Simulation summary

| Crystal | Space group | Case | Functional | Remark | Result | measured |
|---|---|---|---|---|---|---|
| La2NbVO6 | P21/c | - | r2SCAN | - | energy of formation -3.22 eV/atom | - |
| Ni5ZnIn2N2 | I4/mmm, #139 | - | revTPSS | - | energy of formation 0.06 eV/atom | - |
| Sb(SO4)F3 | P2_13, #198 | - | r²SCAN+rVV10 | - | density-of-states mass of the electrons 0.76 mₑ; density-of-states mass of the holes 41.06 mₑ; electrons' least distance to the next band, among the states near their edge 0.99 eV; electron mass in the lightest direction 0.78 mₑ; electron mass in the heaviest direction 0.78 mₑ; distance from the electrons' edge to the other spin's 0.00 eV | - |
| KPtAsS2 | P2_1, #4 | - | rev-vdW-DF2 | - | net moment 0.00 μB/atom | - |
| RbLi2Au4 | P4/mmm, #123 | (001) slab | r2SCAN | - | surface energy 0.32 J/m2 | - |
| HgUO4 | Cmmm, #65 | - | r2SCAN | - | energy of formation -2.29 eV/atom | - |
| (H3O)UO2(HSeO3)(SeO4) | P21/c | - | HSE06 | - | calculated band gap 4.50 eV | - |
| Cs3Cu2Cl5 | Pnma, #62 | - | r2SCAN | - | hole self-trapping energy 0.69 eV; depth of the self-trapped hole's level 1.54 eV | - |
| Ba4C26F5 | P-6 | - | r2SCAN | - | density 3.79 g/cm³; energy above competing phases 19 meV/atom; cohesive energy 6.93 eV/atom; states at Fermi level 0.23 per eV per atom | - |
| BaSrSF2 | I4mm, #107 | - | an estimate of Ce³⁺'s light (r²SCAN+U ΔSCF and a learned potential's force constants) | - | estimated Stokes shift of Ce³⁺ 0.15 eV; estimated width of each of Ce³⁺'s two emission bands at 300 K 150 meV | - |
| Cs2Ba17Ti2O20 | P4mm, #99 | - | r²SCAN+rVV10 | - | formation energy of a 5 nm particle -2.686 eV per atom | - |
| K3Mg2F7 | I4/mmm, #139 | - | EOM-CCSD | - | mean energy of the F centre's absorption band by EOM-CCSD 3.98 eV; photon energy of the lowest part of the F centre's band by EOM-CCSD 3.84 eV; splitting of the F centre's band by EOM-CCSD 0.41 eV | - |
| BaSe3S4 | P3, #143 | - | r²SCAN+rVV10 | - | energy of formation -0.59 eV/atom | - |
| Tl3ScIn2Se6 | I4/mcm | (110) surface | r²SCAN+rVV10 | - | ionization energy 5.02 eV | - |
| Cs2NH2 | C2, #5 | - | r²SCAN+rVV10 | - | volume 37.5 Å³/atom | - |
| rock salt BaO | Fm-3m, #225 | (100) slab | r2SCAN | with the H2O split | adsorption energy of H2O -1.56 eV | - |
| ZnSiN2 | Pca21 | (110) surface | r2SCAN | - | surface energy 2.13 J/m2 | - |
| Mg9MnO10 | Cmmm | - | r2SCAN | - | calculated band gap 2.52 eV | - |
| rocksaline MgWN2 | - | - | r2SCAN | - | density 10.13 g/cm³; energy above competing phases -198 meV/atom; cohesive energy 5.89 eV/atom | - |
| TaSe3 | P2_1/m, #11 | (20-1) slab | r²SCAN+D4 | - | work function 5.40 eV | - |
| body-centered cubic Ag3PO4 | - | - | r2SCAN | - | energy of formation -1.22 eV/atom | formation enthalpy -1005 kJ/mol (298 K) |
| CaLaRu4Si4 | P4/mmm, #123 | - | r2SCAN | - | net moment 0.00 μB/atom | - |
| Fe3Co | P4/mmm | - | r2SCAN | - | density 8.17 g/cm³; energy above competing phases -1 meV/atom; states at Fermi level 0.32 per eV per atom | - |
| BeTiN2 | Pna2_1, #33 | - | r²SCANh | - | volume 9.6 Å³/atom | - |